Compound  Symmetry  Functional  Result  experiment
Sc2Ir5GaSi2  P4/mbm  r2SCAN  electrons per atom (filled shells, Sc 3d) 1.8; band centre from the Fermi level (filled shells, Sc 3d) -3.08 eV; electrons per atom (filled shells, Ir 5d) 8.1; band centre from the Fermi level (filled shells, Ir 5d) -3.46 eV; electrons per atom (filled shells, Ga 4s) 1.2; band centre from the Fermi level (filled shells, Ga 4s) -7.69 eV  -
Rb2B2S7  C2/c  r2SCAN+rVV10  hole mass (at 13° from c) 3.1 m_e; hole mass (along b) 3.7 m_e; hole mass (at 13° from the normal to the bc plane) 7.8 m_e  -
C15H17BrO3S  P-1  r2SCAN+rVV10  electrons per atom (filled shells, C 2p) 2.8; band centre from the valence band top (filled shells, C 2p) -4.72 eV; electrons per atom (filled shells, H 1s) 0.7; band centre from the valence band top (filled shells, H 1s) -5.05 eV; electrons per atom (filled shells, O 2p) 4.6; band centre from the valence band top (filled shells, O 2p) -4.02 eV  -
CsRbTeSe  P3m1  r2SCAN+rVV10  energy above hull 37 meV/atom; cohesive energy 2.78 eV/atom; density 3.94 g/cm³; formation energy with spin-orbit coupling -1.074 eV/atom  -
Y2RuRh  P4/mmm  r2SCAN  electrons per atom (filled shells, Y 4d) 2.0; band centre from the Fermi level (filled shells, Y 4d) -2.02 eV; electrons per atom (filled shells, Ru 4d) 7.5; band centre from the Fermi level (filled shells, Ru 4d) -1.45 eV; electrons per atom (filled shells, Rh 4d) 8.5; band centre from the Fermi level (filled shells, Rh 4d) -2.20 eV  -
La3Rh2Ir7  R-3m  r2SCAN  mean interband ε2 from 800 to 2500 nm 54  -
Ag3CuS2  R-3m  r2SCAN+rVV10  volume 23.7 Å³ per atom  Ag3CuS2 (I41/amd): volume 18.41 Å³/atom (diffraction)
Sr6RhIr  Amm2  r2SCAN+rVV10  computed band gap with spin-orbit coupling 0.00 eV  -
La2Zn2Ga  C2/m  r2SCAN  formation energy -0.48 eV per atom  -
Wadsley–Roth Nb12WO33  -  HSE06  computed least direct gap 3.58 eV; computed band gap with spin-orbit coupling 3.44 eV; computed least direct gap with spin-orbit coupling 3.58 eV  -
Sr2AuAl6Si4  R-3m  r2SCAN  permittivity at 633 nm (ε1) 14; permittivity at 633 nm (ε2) 10  -
Sn3(PO4)F3  R3  r2SCAN  gap slope with pressure -53.1 meV/GPa; computed gap slope with log volume 0.91 eV; computed least direct gap slope with log volume 2.81 eV; hydrostatic bulk modulus 17.2 GPa  -